r2SCAN meta-GGA gives NaCuV2O6 in C2/c, no. 15 a calculated least direct gap of 1.07 eV. r2SCAN meta-GGA predicts that NaYHg2S4 in C2/m, no. 12 has a density of 5.38 g/cm³, an energy above competing phases of 87 meV/atom and a cohesive energy of 3.35 eV/atom. HSE06 hybrid DFT predicts that Tl5O2I in P21/m, no. 11 has a calculated band gap of 1.1 eV. r²SCAN+U predicts that elpasolite K2NaVF6 has an energy to give off F2 of 9.43 eV per molecule and a mass that the first step gives off as F2 of 7.1 %. r2SCAN meta-GGA gives Y5Bi3F in P63/mcm, no. 193 a calculated band gap of 0.0 eV. a study of an altermagnet's splitting in HSE06 (with r²SCAN's k-mesh correction) predicts that CsAg2F5 in I41md, no. 109 has a mean altermagnetic splitting in HSE06 of 0.039 eV. r²SCAN+U predicts that LiNiF4 in C2/m, no. 12 has a calculated band gap of 1.5 eV. HSE06 hybrid DFT gives LuRhSe3 in Pnma a calculated least direct gap of 1.20 eV. r²SCAN+U gives PbNiCo3O8 in C2/m a volume of 11 Å³ per atom. r²SCAN+U gives K2CoPtF6 in P4/m, no. 83 a density of 5.04 g/cm³ and an energy above competing phases of 195 meV/atom. r2SCAN meta-GGA gives AlTaO4 in C2/m a volume of 12 Å³ per atom. Experiment gives AlTaO4 (C2/m) a volume of 11.73 Å³/atom (diffraction). HSE06 hybrid DFT gives K3VSnAs4 in P21, no. 4 a calculated least direct gap of 1.09 eV. r²SCAN+rVV10 gives Na2OsF6 in P-31m, no. 162 a largest atomic moment of 1.01 μB, a magnetisation of 0.20 T and a lead of parallel spins over the best other order of 0.0 meV per magnetic atom. DFT (PBE) gives LiFe6Ge6 in P6/mmm, no. 191 a formation energy of -0.2 eV per atom. r²SCAN+U gives CoSbO4 in F222, no. 22 a volume of 12 Å³ per atom. derived from r²SCAN and from AFQMC on cohesion (with the RPA's size correction) predicts that MgO has a cohesive energy by AFQMC per volume of 0.558 eV/Å³.